Computed values

LDA gives Cd2PbS2Te in I-4m2, #119 a volume of 30 Å³ per atom.
PBEsol gives ordered Zr2Se0.5S0.5 in C2/m, #12 a volume of 20 Å³ per atom.
MACE-MPA-0 (machine-learned potential) gives Sr2PdPtAs2 in Pc, #7 a volume of 24 Å³ per atom.
PET-OMAD-S (machine-learned potential) gives HfInS in P4/nmm, #129 a volume of 19 Å³ per atom.
PET-OMat-S (machine-learned potential) predicts that MoO3 in P63, #173 (+2.4% biaxial strain in the (10-10) plane) has a volume of 13 Å³ per atom. As measured, unstrained MoO3 (Pnma) has a volume of 12.69 Å³/atom (diffraction).
HISS predicts that Ba2SnMnO6 in Fm-3m, #225 (remark: not the ground state) has a volume of 13 Å³ per atom.
LDA predicts that ordered Mg0.5Cd0.5S0.5Se0.5 in P3m1, #156 has a volume of 24 Å³ per atom.
r2SCAN+SOC predicts that ordered ZnS0.6Se0.2Te0.2 in R3m, #160 has a volume of 22 Å³ per atom.
r2SCAN predicts that TeS2 in Fdd2, #43 has a volume of 28 Å³ per atom.
BEEF-vdW gives Al2GaPO7 in Cm, #8 a volume of 11 Å³ per atom.
PBEsol gives Ta4W in R-3m, #166 (-4.5% uniaxial strain along [11-20]) a volume of 17 Å³ per atom.
PET-OMAD-S (machine-learned potential) predicts that BaScAl in I4/mmm, #139 has a volume of 31 Å³ per atom.